We ran DFT-PBEsol on CuAu-ordered GaP0.5As0.5 (under biaxial strain of -3% in the (001) plane) and found that its volume is 21 Å3/atom.
When alpha-NiS (under uniaxial strain of -0.8% in the [1-100] direction) is calculated with DFT (LDA), the volume is 12 Å3/atom. When unstrained NiS (P63/mmc) is measured, the volume is 13.60 Å³/atom (diffraction).
We ran PET-OMat-S (machine-learned potential) on Zr2TaWN2 [P4mm] and found that its volume is 15 Å3/atom.
When delafossite CuScO2 [R-3m] is calculated with DFT-PBEsol, the volume is 13 Å3/atom. Experiment gives it a volume of 12.75 Å³/atom (diffraction).
When K2SnF6 [Fm-3m] is calculated with PET-OMat-S (machine-learned potential), the volume is 18 Å3/atom.
When HfAg2In [Fm-3m] is calculated with DFT (LDA), the volume is 18 Å3/atom.
When Ir3RhAl4 [Im-3m] is calculated with DFT-PBE, the volume is 14 Å3/atom.
We ran DFT-PBEsol on Mg5Al3 [Amm2] and found that its volume is 20 Å3/atom.